white P (P-1): theory against experiment

Volume
- calculated, rVV10: 25.88 Å³/atom
- calculated, r2SCAN+D3(BJ): 25.84 Å³/atom
- calculated, HSE06+D3(BJ): 23.33 Å³/atom
- calculated, r2SCAN+rVV10: 26.06 Å³/atom
- calculated, r2SCAN+D3(BJ)-ATM: 26.21 Å³/atom
- calculated, PET-MAD-S 1.6+D3(BJ) (machine-learned potential): 25.77 Å³/atom
- calculated, DFT (LDA): 22.45 Å³/atom
- expt.: 26.47 Å³/atom (158 K, diffraction)

Density
- calculated, r2SCAN+rVV10: 1.97 g/cm³
- calculated, r2SCAN+D3(BJ): 1.99 g/cm³
- expt.: 1.88 g/cm³ (β white, low-temperature phase, actual measurement temperature unclear)

Band gap
- calculated, rVV10: 2.70 eV
- calculated, r2SCAN+D3(BJ): 3.20 eV
- calculated, HSE06+D3(BJ): 3.28 eV
- calculated, r2SCAN+rVV10: 3.19 eV
- calculated, r2SCAN+D3(BJ)-ATM: 3.26 eV
- calculated, an optimally tuned hybrid: 4.64 eV
- calculated, DFT (LDA): 2.80 eV
- calculated, DD-r2SCANH: 4.37 eV
- calculated, DFT-HSE06: 3.77 eV
- expt.: 1.9 eV (fibrous red phosphorus)